Computed values

revPBE run on Cs₂SnBr₂I₄ in I4/mmm, No. 139, (101) facet, 20.5 Å thick film finished: computed band gap = 0.65 eV [measured: Cs2SnBr2I4 (alloy, Fm-3m): optical gap = 1.4 eV (film, UV-vis-NIR absorption edge)]
GGA-PBEsol run on WMoSeTe3 in P3m1, neutral W-on-Te antisite (site 1 of 3), 24-atom cell, from the pure elements (remark: doubtful: it includes the strain energy of another functional's geometry) finished: defect formation enthalpy ΔHf = 4.69 eV
SevenNet-0 (machine-learned potential) run on NaLiH₄O₂Cl₂ in Cmcm, No. 63 finished: VRH shear modulus G = 10.31 GPa, Hill Young's modulus EH = 26.36 GPa, highest Γ-point phonon frequency of the simulation cell = 3389 1/cm, Hill-averaged Poisson ratio = 0.278, longitudinal wave velocity of the polycrystalline aggregate = 4.391 km s⁻¹, transverse elastic wave velocity in the polycrystal = 2.433 km s⁻¹
rev-vdW-DF2 run on In₄PAs₂Sb in P3m1, No. 156, neutral As antisite on the Sb site, 32-atom supercell, referenced to the pure elements (remark: doubtful: it includes the strain energy of another functional's geometry) finished: defect formation enthalpy ΔHf = -0.53 eV
GGA-PBEsol run on lanthanum tin iodide (La₅Sn₃I) in P6₃/mcm, No. 193 finished: E_form = -0.94 eV per atom
GGA-PBE run on Si3CGe2 in P3m1, neutral Ge-on-Si antisite (next to 3 C and 1 Ge), 24-atom cell, from the pure elements (remark: doubtful: it includes the strain energy of another functional's geometry) finished: defect formation enthalpy ΔHf = 0.12 eV
GGA-PBE run on Hg5Se2Te3 in Cm, Cd substituting for Hg (site 5 of 5), 1 in 15 finished: cell length a = 7.956 Å, b lattice parameter = 4.594 Å, c-axis length = 18.95 Å, avg. dopant–NN distance (4 neighbors) = 2.845 Å, ΔV_atom/V_atom = -0.092 %
r2SCAN+D3(BJ)-ATM run on Ti₃VSi₂C₂ in P3m1, No. 156 finished: DOS within ~0.4 eV of EF = 0.450 states/eV per atom
r²SCAN run on Ga₂AlNAs₂ in Pm, No. 6, neutral Al vacancy defect (next to 4 As), 24-atom host supercell finished: average displacement of first-nearest-neighbor atoms away from the defect site = -0.296 Å, displacement d_max of the most displaced host atom = 0.529 Å
r²SCAN run on Al₃GaP₃As in P1, No. 1 finished: atomic volume = 21.1 Å^3/atom
rev-vdW-DF2 run on 1T-ferrous chloride finished: net spin moment = 1.33 μB/atom [measured: FeCl2 (R-3m): saturation moment per atom = 1.467 μB (single crystal, in a saturating field, 4.2 K, saturation magnetisation above the metamagnetic transition)]
r²SCAN run on Si₂GeC in P6₃mc, No. 186 finished: DOS within ~0.4 eV of EF = 0.142 states/eV per atom, E_mix (ref. SiC and SiGe, both P63mc) = 514.4 meV atom⁻¹
PBEsol+U run on Zn₅HgSe₂Te₄ in P3m1, No. 156 finished: computed gap between the highest occupied and lowest unoccupied levels = 0.000 eV
HSE06@PBE run on CdTeMoO₆ in P-42₁m, No. 113, nanosheet, 2-layer finished: computed lowest direct bandgap = 4.725 eV [measured: bulk CdTeMoO6 (tetragonal, P-421m): band gap = 3.59 eV]
GGA-PBE run on titanium dioxide in Pnma, No. 62, (001) facet, 13.5 Å thick film finished: computed band gap = 2.68 eV [measured: bulk TiO2 (I41/amd): optical gap = 3.2 eV (the edge, not the first allowed direct transition, at room temperature, by optical absorption)]
r²SCAN run on monoclinic barium bismuthate in C2/m, No. 12 finished: DOS within ~0.4 eV of EF = 0.048 states/eV per atom
GGA-PBE run on scandium indium nitride (ScInN₂) in P4/mmm, No. 123, neutral Sc vacancy defect, 32-atom host supercell finished: average displacement of first-nearest-neighbor atoms away from the defect site = 0.155 Å, displacement d_max of the most displaced host atom = 0.167 Å
GGA-PBEsol run on Fe-Cu compound Fe₃Cu in Pm-3m, No. 221 finished: net spin moment = 1.51 μB/atom
r²SCAN run on Y₄AsPSe₃ in P-6m2, No. 187 finished: atomic volume = 27.5 Å^3/atom
r²SCAN run on SnSiO₄ in Cmmm, No. 65, neutral O vacancy defect (4-fold site), 24-atom host supercell finished: average displacement of first-nearest-neighbor atoms away from the defect site = -0.208 Å, displacement d_max of the most displaced host atom = 0.814 Å
PBE+D3(BJ) run on magnesium zinc chloride (Mg₂ZnCl₆) in C2/m, No. 12 finished: mean interlayer spacing ⟨d⟩ = 5.847 Å
optB88-vdW run on Ta-W-Mo compound TaWMo in I4mm, No. 107 finished: DOS within ~0.4 eV of EF = 0.440 states/eV per atom
vdW-DF2 run on tungsten titanium molybdenum telluride (WTiMo₂Te₈) in Pm, No. 6, nanosheet, 2-layer finished: DOS within ~0.2 eV of EF = 0.414 states/eV per atom
GGA-PBEsol run on 3C-silicon carbide, neutral C vacancy defect, 54-atom host supercell finished: computed maximum gap around the Fermi energy = 1.344 eV, computed gap between the highest occupied and lowest unoccupied levels = 0.000 eV [measured: undoped SiC (F-43m): band gap = 2.3 eV]
revPBE run on Ca2PdCd in Amm2 finished: DOS within ~0.2 eV of EF = 0.588 states/eV per atom, Fermi-surface average of vF = 4.875 10⁵ m/s
r2SCAN+D3(BJ) run on W₂SSe₂Te in P3m1, No. 156 finished: cell length a = 3.319 Å, c-axis length = 13.20 Å
GGA-PBEsol run on hafnium molybdenum nitride (HfMoN₂) in P-6m2, No. 187, (11-20) facet, 6.0 Å thick film finished: E_surf = 1.86 J m⁻²
GGA-PBE run on indium aluminum nitride (InAlN₂) in Cm, No. 8, neutral In vacancy defect (site 3 of 3), 36-atom host supercell finished: average displacement of first-nearest-neighbor atoms away from the defect site = 0.183 Å, displacement d_max of the most displaced host atom = 0.227 Å
GGA-PBEsol run on molybdenum disulfide, Br substituting for S in a sheet, 1 of 24 replaced (remark: doubtful) finished: work function φ = 4.29 eV
PBE0 run on 4H-ZnS in P63mc, (11-20) surface, 7.6 Å film finished: ionization energy = 7.26 eV [measured: ZnS (phase not stated): ionisation energy = 7.6 eV]
LDA run on Pd-Ni-Al compound PdNiAl₃ in P3m1, No. 156, (11-20) facet, 6.1 Å thick film finished: DOS within ~0.2 eV of EF = 0.437 states/eV per atom
GGA-PBE run on alpha-Ta2C in P-3m1, (10-10) surface, 10.8 Å film finished: DOS within ~0.2 eV of EF = 0.704 states/eV per atom